{"compound": "MnGa2TeO8", "space_group": "Cmmm, no. 65", "method": "DFT-HSE06", "maximum absolute local magnetic moment on Mn (atomic-sphere integration) [Bohr magnetons]": 2.63}
{"compound": "CeVBr6", "space_group": "C2/m, no. 12", "method": "DFT-HSE06", "maximum absolute local magnetic moment on V (atomic-sphere integration) [Bohr magnetons]": 1.88, "maximum absolute local magnetic moment on Ce (atomic-sphere integration) [Bohr magnetons]": 0.98}
{"compound": "Ba7Fe(BO3)6", "space_group": "R-3, no. 148", "method": "DFT-HSE06", "maximum absolute local magnetic moment on Fe (atomic-sphere integration) [Bohr magnetons]": 4.05}
{"compound": "olivine MgFeSiO4", "method": "DFT-HSE06", "maximum absolute local magnetic moment on Fe (atomic-sphere integration) [Bohr magnetons]": 3.50}
{"compound": "LiFeP2O7", "space_group": "P21, no. 4", "measured": "ordered moment 4.6 μB (for Fe, at 1.5 K)", "method": "DFT-HSE06", "maximum absolute local magnetic moment on Fe (atomic-sphere integration) [Bohr magnetons]": 4.09}
{"compound": "Li6CuF12", "space_group": "R-3, no. 148", "method": "DFT-HSE06", "maximum absolute local magnetic moment on F (atomic-sphere integration) [Bohr magnetons]": 0.17}
{"compound": "Ca2PbFeCl8", "space_group": "P2/m", "method": "DFT-HSE06", "maximum absolute local magnetic moment on Fe (atomic-sphere integration) [Bohr magnetons]": 3.64}
{"compound": "Mn5Si4O14", "space_group": "P-1", "method": "DFT-HSE06", "maximum absolute local magnetic moment on Mn (atomic-sphere integration) [Bohr magnetons]": 4.23}
{"compound": "NiIn2TiO6", "space_group": "R3, no. 146", "method": "DFT-HSE06", "maximum absolute local magnetic moment on Ni (atomic-sphere integration) [Bohr magnetons]": 1.71}
{"compound": "β-Na2CuP2O7", "method": "DFT-HSE06", "maximum absolute local magnetic moment on Cu (atomic-sphere integration) [Bohr magnetons]": 0.77}
{"compound": "CCTO (CaCu3Ti4O12)", "measured": "ordered moment 0.796 μB (for Cu, at 2 K, by neutron diffraction, on a single crystal)", "method": "DFT-HSE06", "maximum absolute local magnetic moment on Cu (atomic-sphere integration) [Bohr magnetons]": 0.74}
{"compound": "Sn3VBr8", "space_group": "R-3m", "method": "DFT-HSE06", "maximum absolute local magnetic moment on V (atomic-sphere integration) [Bohr magnetons]": 2.62}
{"compound": "KSrFeBr5", "space_group": "C2/c", "method": "DFT-HSE06", "maximum absolute local magnetic moment on Fe (atomic-sphere integration) [Bohr magnetons]": 3.56}
{"compound": "Bi2NiTeO8", "space_group": "Cmmm", "method": "DFT-HSE06", "maximum absolute local magnetic moment on Ni (atomic-sphere integration) [Bohr magnetons]": 1.72}
{"compound": "Mn5O8", "space_group": "R-3m, no. 166", "measured": "Mn5O8 (C2/m): ordered moment 2.4 μB (for Mn, 9 K, neutron powder diffraction)", "method": "DFT-HSE06", "maximum absolute local magnetic moment on Mn (atomic-sphere integration) [Bohr magnetons]": 4.28}
{"compound": "BaLa(BO3)2", "space_group": "C2/c", "method": "DFT-HSE06", "maximum absolute local magnetic moment on O (atomic-sphere integration) [Bohr magnetons]": 0.14}
{"compound": "CoTi3V2(PO4)6", "space_group": "P1, no. 1", "method": "DFT-HSE06", "maximum absolute local magnetic moment on Co (atomic-sphere integration) [Bohr magnetons]": 2.62, "maximum absolute local magnetic moment on V (atomic-sphere integration) [Bohr magnetons]": 2.32}
{"compound": "TlPdH2Cl8", "space_group": "P-1, no. 2", "method": "DFT-HSE06", "maximum absolute local magnetic moment on Pd (atomic-sphere integration) [Bohr magnetons]": 0.57, "maximum absolute local magnetic moment on Cl (atomic-sphere integration) [Bohr magnetons]": 0.14}
{"compound": "Sb2(PO4)3", "space_group": "R-3, no. 148", "method": "DFT-HSE06", "maximum absolute local magnetic moment on Sb (atomic-sphere integration) [Bohr magnetons]": 0.18}
{"compound": "Ni(H3PO4)2(H2PO4)2", "space_group": "P-1, no. 2", "method": "DFT-HSE06", "maximum absolute local magnetic moment on Ni (atomic-sphere integration) [Bohr magnetons]": 1.76}
{"compound": "KAgAuBr6", "space_group": "P1", "method": "DFT-HSE06", "maximum absolute local magnetic moment on Ag (atomic-sphere integration) [Bohr magnetons]": 0.30, "maximum absolute local magnetic moment on Br (atomic-sphere integration) [Bohr magnetons]": 0.18}
{"compound": "Cs3CuCd2Cl9", "space_group": "P-3m1", "method": "DFT-HSE06", "maximum absolute local magnetic moment on Cu (atomic-sphere integration) [Bohr magnetons]": 0.72}
{"compound": "CsNaIrCl6", "space_group": "P312, no. 149", "method": "DFT-HSE06", "maximum absolute local magnetic moment on Ir (atomic-sphere integration) [Bohr magnetons]": 0.61}
{"compound": "AgNiF3", "space_group": "Pnma", "method": "DFT-HSE06", "maximum absolute local magnetic moment on Ni (atomic-sphere integration) [Bohr magnetons]": 1.75}